First-principles data

DFT-PBEsol predicts that trigonal AlSc₂N₃ in No. 164 has a volume of 10.2 Å³ per atom. PET-OMAD-S (machine-learned potential) predicts that Pd5IrGeSi2 in Amm2 (+3% biaxial strain in the (010) plane) has a volume of 14.6 Å³ per atom. PET-MAD-S 1.6 (machine-learned potential) predicts that rhombohedral In₄PAsSb₂ in No. 160 has a volume of 30.8 Å³ per atom. DFT-PBEsol predicts that cubic NbHfCaCsO₆ in No. 216 has a volume of 13.6 Å³ per atom. DFT-PBE predicts that tetragonal NbAs in No. 109 (uniaxial strain ∥ [001]: +3.6%) has a volume of 18.0 Å³ per atom. Measurements on unstrained NbAs (I41md) find a volume of 17.39 Å³/atom (diffraction). PET-OMat-S+D3(BJ) (machine-learned potential) predicts that BaSrHf2O6 in P4/mmm has a volume of 14.3 Å³ per atom. DFT-PBEsol predicts that monoclinic PdFeAs₂Se₂ in No. 4 (external pressure of 7.5 GPa) has a volume of 15.9 Å³ per atom. DFT-PBEsol predicts that tetragonal Zr₂MoSiO₈ in No. 111 (external pressure of 7.5 GPa) has a volume of 10.0 Å³ per atom. DFT-PBEsol gives hexagonal RuHfB in No. 189 a volume of 12.7 Å³ per atom. MACE-MPA-0 (machine-learned potential) predicts that hexagonal Pb₃Ga in No. 194 ((0001) biaxial strain, ε = +1%) has a volume of 29.3 Å³ per atom. PET-OMat-S (machine-learned potential) predicts that monoclinic Zn₃Hg₂CdO₆ in No. 8 has a volume of 14.9 Å³ per atom. DFT-PBEsol gives monoclinic Ni₃RuGe₃Si in No. 6 a volume of 13.2 Å³ per atom. PET-OMAD-S (machine-learned potential) predicts that tetragonal AlIn₄AsSb₄ in No. 99 has a volume of 26.4 Å³ per atom. PET-MAD-S 1.6 (machine-learned potential) predicts that rhombohedral AlGaP₂ in No. 160 ((112̄0) biaxial strain, ε = -0.75%) has a volume of 20.2 Å³ per atom. PBE+D3(BJ) predicts that monoclinic TiS₃ in No. 11 has a volume of 17.8 Å³ per atom. As measured, TiS3 (P21/m) has a volume of 18.12 Å³/atom (293 K, diffraction). SCAN gives Ca3ZnO4 in Imm2 a volume of 15.1 Å³ per atom. DFT-r2SCAN predicts that cubic TaC in No. 216 has a volume of 14.0 Å³ per atom. In experiments on TaC (Fm-3m), the volume is 11.04 Å³/atom (diffraction). DFT-r2SCAN predicts that tetragonal TiHfPb₂O₆ in No. 123 (optimization started from an orthorhombic Pmmm cell) has a volume of 13.1 Å³ per atom. SevenNet-l3i5 (machine-learned potential) gives tetragonal Au₄V in No. 87 a volume of 17.4 Å³ per atom. DFT-PBE predicts that trigonal Ga₃N₂P in No. 156 ((0001) biaxial strain, ε = -1%) has a volume of 14.6 Å³ per atom. PBE+U gives orthorhombic Cr₂BaP₂O₁₀ in No. 70 a volume of 12.1 Å³ per atom. DFT (LDA) gives orthorhombic Ni₄PtCo₄Fe₃ in No. 25 a volume of 10.7 Å³ per atom. PET-OMAD-S (machine-learned potential) predicts that zinc-blende CdSe in F-43m has a volume of 28.1 Å³ per atom. Experiment gives CdSe (P63mc) a volume of 28.05 Å³/atom (diffraction). optB88-vdW gives Mg3PAs in Cmme (+2.4% uniaxial strain along [001]) a volume of 23.7 Å³ per atom. PET-OMAD-S (machine-learned potential) predicts that hexagonal TlScS₂ in No. 194 ((101̄0) biaxial strain, ε = +1%) has a volume of 22.4 Å³ per atom. rVV10 predicts that rhombohedral BaI₂ in No. 166 has a volume of 49.8 Å³ per atom. As measured, BaI2 (Pnma) has a volume of 42.18 Å³/atom (diffraction). MACE-MPA-0 (machine-learned potential) predicts that low cristobalite (SiO₂) has a volume of 15.5 Å³ per atom. Experimentally, SiO2 (P41212) has a volume of 14.40 Å³/atom (338 K, diffraction). DFT-PBEsol gives tetragonal Pd₆PtCo₇ in No. 123 (external pressure of 4 GPa) a volume of 12.5 Å³ per atom. DFT-PBEsol predicts that orthorhombic Hf₂ZrSiO₈ in No. 44 has a volume of 11.3 Å³ per atom. PET-OMAD-S+D3(BJ) (machine-learned potential) gives pyrargyrite Ag3SbS3 in R3c (-1.6% biaxial strain in the (0001) plane) a volume of 19.7 Å³ per atom. As measured, unstrained Ag3SbS3 (R3c) has a volume of 21.91 Å³/atom (diffraction). DFT-PBEsol predicts that MgS3 in Pmm2 (remark: doubtful: the k-mesh, or the interpolation on it, may be too coarse) has a volume of 18.1 Å³ per atom. DFT-PBEsol predicts that orthorhombic TaSi in No. 65 has a volume of 15.4 Å³ per atom.